crystal; space group; system; observed; theory; remark; computed bandgap energy [eV]
BaFe2Se4; I4/m; -; -; PBEsol+DMFT; not the ground state; 0.00
CuNiTe; P4/nmm, tetragonal; -; -; HSE06; -; 0.00
Zn2VO4; Fd-3m; -; -; r2SCAN; -; 0.00
GaTi3C(110); C2/m, monoclinic; slab thickness = 5.9 Å; -; r2SCAN; -; 0.00
Ir3S8; R-3, rhombohedral; -; -; HSE06; -; 0.00
AgCu2; P-3m1; (11-20) surface, 5.4 Å film; -; LDA; -; 0.00
FeMo4Nb5; P4/mmm, tetragonal; -; -; HSE06; -; 0.00
GeO2; Pnma, orthorhombic; -; GeO2 (rutile, P42/mnm): band gap 4.6 eV (single crystal, spectroscopic ellipsometry); HSE06; -; 5.06
RhWV2(110); P4/mmm, tetragonal; slab thickness = 4.3 Å; -; PBEsol; -; 0.00
GaCu3Cd2; P63/mmc, hexagonal; -; -; HSE06; -; 0.00
AuRbCsP; Ama2, orthorhombic; -; -; HSE06; -; 1.55
ordered AlP0.2As0.2Sb0.6; R3m, rhombohedral; -; -; HSE06; -; 1.03
MoVSe2Te2; Pm; sheet, 3 layers; -; optB86b-vdW; -; 0.00
Ga2PAs; -; (010) film, about 14 Å thick ({11-20} on the underlying hexagonal axes); -; HISS; -; 1.34
WMoS2Te2; P2/m; sheet, 3 layers; -; HSE06+D3; -; 0.86
ordered SrNiSn0.5Si0.75Ge0.75; Cm, monoclinic; -; -; HSEsol; -; 0.00
CrCuSr2O3S; P4/nmm, tetragonal; -; -; PBEsol; doubtful: the gap is so narrow that the bands may be crossed or inverted; 0.09
Bi2UO6; P-3m1, trigonal; -; -; HSE06; -; 3.25
Al3Ru5Ti2(110); P2/m, monoclinic; slab thickness = 8.3 Å; -; HSE06; -; 0.00
ZrRb2Cl6; I4/m, tetragonal; -; -; r2SCAN; -; 4.02
CuGe2As3(010); Imm2, orthorhombic; slab thickness = 17.7 Å; -; WC; -; 0.00
TiNa2F6; P-31m, trigonal; -; -; PBE0; -; 8.10
PtNiCu2Al6; Cm; (010) surface, 4.1 Å film; -; HSE06; -; 0.00
NaO2Br; P21/c, monoclinic; -; -; r2SCAN; -; 2.46